Compound	Symmetry	System	Method	Remark	Highest-frequency Γ mode without LO–TO splitting [cm-1]	experimental value
CoIn2	I4/mcm	-	DFT (PBEsol)	without LO-TO splitting	239	-
niobium disulfide	R-3m	-	r2SCAN+D3(BJ)	without LO-TO splitting	402	NbS2 (3-layer polytype, R3m): highest zone-centre phonon 450 cm⁻¹ (Raman spectroscopy)
CsNa2InCl6	R3	-	HSE06 hybrid DFT	without LO-TO splitting	268	-
Ga4C3	R-3m	-	HSE06 hybrid DFT	without LO-TO splitting	702	-
Cs2SnH6	Fm-3m	-	PET-OMat-S (machine-learned potential)	without LO-TO splitting	1504	-
BaZrN2	P4/nmm	pressurized to 4 GPa	DFT (PBEsol)	without LO-TO splitting	725	-
CuAgHgSnSe2Te2	C2	+1.6% biaxial strain in the (010) plane, other dimensions held	PET-OMat-S (machine-learned potential)	without LO-TO splitting	182	-
Nb2V2GeSi	P4mm	-	MACE-MPA-0 (machine-learned potential)	without LO-TO splitting	328	-
ordered GaAs0.8Sb0.2	I-4m2	cell parameters taken from In5As4Sb	r2SCAN meta-GGA	without LO-TO splitting	213	-
Nb9Fe2Ru	C2/m	+1% biaxial strain in the (001) plane	r2SCAN meta-GGA	without LO-TO splitting	265	-
Zn2HfTiO6	R3	-	DFT (PBEsol)	without LO-TO splitting	751	-
GdCuOSe	P4/nmm	-	MACE-MPA-0 (machine-learned potential)	without LO-TO splitting	473	-
δ-AuSn	P63/mmc	+1.2% biaxial strain parallel to (0001)	HSE06 hybrid DFT	without LO-TO splitting	158	-
ordered Ga0.25In0.75N	Pmn21	-	r2SCAN meta-GGA	without LO-TO splitting	635	-
MgCu2SiTe3Se	Cm	-	HISS+SOC	without LO-TO splitting	400	-
copper(I) tetracyanoborate	P-43m	under uniaxial strain of -3% in the [001] direction	DFT (PBEsol)	without LO-TO splitting	2267	-
HfZrSnS6	P312	-	r2SCAN+D3(BJ)	without LO-TO splitting	333	-
MnAlSi	I4/mmm	cell parameters taken from MnGaSi	HSE06 hybrid DFT	without LO-TO splitting	522	-
Ga2Sb2SeSTe4	P2/m	-	r2SCAN+D3(BJ)	without LO-TO splitting	221	-
Cd4BeTe5	R3m	-	r2SCAN meta-GGA	without LO-TO splitting	461	-
Si7C	Pmm2	under uniaxial strain of -2.4% in the [010] direction	DFT (PBEsol)	without LO-TO splitting	714	-
ordered In0.2Al0.8Sb	I-4m2	-	r2SCAN meta-GGA	without LO-TO splitting	335	-
BaB2GeO6	R-3	-	MACE-MPA-0 (machine-learned potential)	without LO-TO splitting	1170	-
monoclinic NiTi	-	-	HSE06 hybrid DFT	without LO-TO splitting	260	-
ordered Ga0.5Al0.5P0.5As0.5	R3m	-	GFN1-xTB (tight binding)	without LO-TO splitting	386	-
beryllium oxide	I4/m	+1.5% biaxial strain parallel to (001)	r2SCAN meta-GGA	without LO-TO splitting	1028	unstrained BeO (bromellite, P63mc): highest zone-centre phonon 1097 cm⁻¹ (Raman)
In3AlNAs3	Cm	cell parameters taken from In3AlNP3	r2SCAN meta-GGA	without LO-TO splitting	520	-
tetragonal strontium hafnate	-	-	r2SCAN meta-GGA	without LO-TO splitting	830	-
LaRu2SiAs	I4mm	+1% biaxial strain in the (001) plane	DFT (PBEsol)	without LO-TO splitting	367	-
Fe2Pd3Cu	P4/mmm	cell parameters taken from Fe2Pd3Au	r2SCAN meta-GGA	without LO-TO splitting	210	-
Ga4NPAs2	P-42m	-	PET-MAD-S 1.6 (machine-learned potential)	without LO-TO splitting	450	-
CeAg2Cd	Fm-3m	-	r2SCAN meta-GGA	doubtful; without LO-TO splitting	135	-